Calculated properties

NiPtGeSi (space group Pmn21, No. 31), substitutional Ga impurity at the Pt site (Ga_Pt), 1 in 8 by GGA-PBEsol → density of electronic states g(E) within roughly 0.4 eV on either side of the Fermi level 0.324 states/eV per atom
TaWS2Se2 (space group P-6m2) by GGA-PBE (remark: doubtful: the average over energy may be far from the value at the Fermi level itself, and can even change the other way) → density of electronic states g(E) within roughly 0.4 eV on either side of the Fermi level 0.354 states/eV per atom
L11 PtCo by GGA-PBE → density of electronic states g(E) within roughly 0.4 eV on either side of the Fermi level 1.113 states/eV per atom, spin polarization P close to the Fermi level -63.42 %, maximum site-projected spin moment 1.894 Bohr magnetons [observed: PtCo (P4/mmm): ordered moment = 1.7 μB (for Co, on a powder)]
Ni2In3 (space group P-3m1) by GGA-PBE → density of electronic states g(E) within roughly 0.4 eV on either side of the Fermi level 0.356 states/eV per atom
YInN2 (space group P4/mmm), neutral Y interstitial, 32-atom cell by GGA-PBE → density of electronic states g(E) within roughly 0.4 eV on either side of the Fermi level 0.138 states/eV per atom
Sn2Cu5Ag (space group Pmm2, No. 25), substitutional In impurity at the Ag site (In_Ag), 1 in 4 by vdW-DF-C09 → density of electronic states g(E) within roughly 0.4 eV on either side of the Fermi level 0.241 states/eV per atom
Si4GeSn3 (space group R3m, No. 160) by GGA-PBEsol → density of electronic states g(E) within roughly 0.4 eV on either side of the Fermi level 0.147 states/eV per atom
PbSiGe2 (space group Pmn21, No. 31) by optB86b-vdW → density of electronic states g(E) within roughly 0.4 eV on either side of the Fermi level 0.142 states/eV per atom
Al4Cu3Ni (space group Pmmm, No. 47), neutral missing Cu atom (v_Cu) (14-fold site), 32-atom cell by RPBE → density of electronic states g(E) within roughly 0.4 eV on either side of the Fermi level 0.219 states/eV per atom
Co3NiSi8 (space group Pm-3m), Cu substituting for Co, 1 in 6 by GGA-PBE → density of electronic states g(E) within roughly 0.4 eV on either side of the Fermi level 0.201 states/eV per atom
NbTi3Si4 (space group Pmmm), neutral Nb vacancy, 32-atom cell by GGA-PBE → density of electronic states g(E) within roughly 0.4 eV on either side of the Fermi level 0.651 states/eV per atom
InVC2 (space group P3m1) by GGA-PBE → density of electronic states g(E) within roughly 0.4 eV on either side of the Fermi level 0.392 states/eV per atom
NbC (space group Immm, No. 71) by LAK → density of electronic states g(E) within roughly 0.4 eV on either side of the Fermi level 0.348 states/eV per atom
D88 Mo5Si3, substitutional Nb impurity at the Mo site (Nb_Mo) (15-fold site), 1 in 20 by WC → density of electronic states g(E) within roughly 0.4 eV on either side of the Fermi level 0.814 states/eV per atom
ScRu (space group R-3m) by revPBE → density of electronic states g(E) within roughly 0.4 eV on either side of the Fermi level 0.885 states/eV per atom
Cd3HgTe4 (space group Pm-3m) by GGA-PBE (remark: doubtful) → density of electronic states g(E) within roughly 0.4 eV on either side of the Fermi level 0.369 states/eV per atom
B2 MgAu (space group Pm-3m, No. 221), neutral missing Mg atom (v_Mg), 32-atom cell by GGA-PBEsol → density of electronic states g(E) within roughly 0.4 eV on either side of the Fermi level 0.274 states/eV per atom
MoNbSe3Te (space group P3m1, No. 156), substitutional As impurity at the Se site (As_Se) (site 1 of 3), 1 in 12 by optB88-vdW (remark: doubtful: the cells may differ in a second way, such as a distortion that only some of them made, so their differences needn't come from the stated change) → density of electronic states g(E) within roughly 0.4 eV on either side of the Fermi level 0.601 states/eV per atom
Cu4KS3 (space group P4/mmm, No. 123), substitutional Se impurity at the S site (Se_S) (4-fold site), 1 in 12 by r2SCAN meta-GGA → density of electronic states g(E) within roughly 0.4 eV on either side of the Fermi level 0.512 states/eV per atom
Fe3O4 (space group Fd-3m, No. 227), substitutional Mn impurity at the Fe site (Mn_Fe) (4-fold site), 1 in 12 by GGA-PBEsol (remark: not the ground state) → density of electronic states g(E) within roughly 0.4 eV on either side of the Fermi level 0.836 states/eV per atom, spin polarization P close to the Fermi level -87.89 %, cell spin magnetic moment 25 Bohr magnetons, maximum site-projected spin moment 4.023 Bohr magnetons
NbW2CN2 (space group Cm) by GGA-PBEsol → density of electronic states g(E) within roughly 0.4 eV on either side of the Fermi level 0.272 states/eV per atom
Al5Cu2Ag2Ni (space group Cm, No. 8), substitutional Zn impurity at the Al site (Zn_Al) (next to 4 Ag, 1 Cu and 1 Ni), 1 in 15 by GGA-PBEsol → density of electronic states g(E) within roughly 0.4 eV on either side of the Fermi level 0.259 states/eV per atom
Al3Pt2 (space group P-3m1, No. 164), neutral Pt self-interstitial (Pt_i), 30-atom cell by GGA-PBE (remark: doubtful) → density of electronic states g(E) within roughly 0.4 eV on either side of the Fermi level 0.201 states/eV per atom
Al2NP (space group R-3m), C substituting for N, 25% C by r2SCAN+D4 → density of electronic states g(E) within roughly 0.4 eV on either side of the Fermi level 0.156 states/eV per atom